## molybdic anhydride-II (space group P21/m)
DFT-LDA results
calculated E_gap: 1.5 eV
lab value: MoO3 (Pnma): band gap 2.8 eV (powder, diffuse reflectance)